Computed values

Experimentally, PbTiO3 (P4mm) has a Debye temperature of 337 K (polycrystal, calorimetric, specific heat). According to r2SCAN+rVV10, PbTiO3 [R-3] has a max. phonon frequency of 724 1/cm, a maximum ωLO(Γ) of 724 1/cm, a mean phonon frequency of 325 1/cm, a Debye temperature from the mean phonon frequency of 623 K, a width of the widest forbidden frequency range between phonon bands of 0 1/cm and a ZPE of 60.4 meV atom⁻¹.

According to r2SCAN+rVV10, Ba5P9 [Fdd2] has a first moment of the normalized barium partial phonon density of states of 81 1/cm and a first moment of the normalized phosphorus partial phonon density of states of 237 1/cm.

According to r2SCAN+rVV10, SrCaMgAsP [Cmc21] (at 300 K) has a lattice thermal conductivity κL in the a direction of 3.7 W/m-K, a κL along b of 2.4 W/m-K and a c-axis phonon thermal conductivity kph of 2.8 W/m-K.

At the r2SCAN+rVV10 level, rhombohedral bismuth selenide [R-3m] shows an average second-order on-site IFC of Bi atoms of 87 N/m and an average second-order on-site IFC of Se atoms of 75 N/m.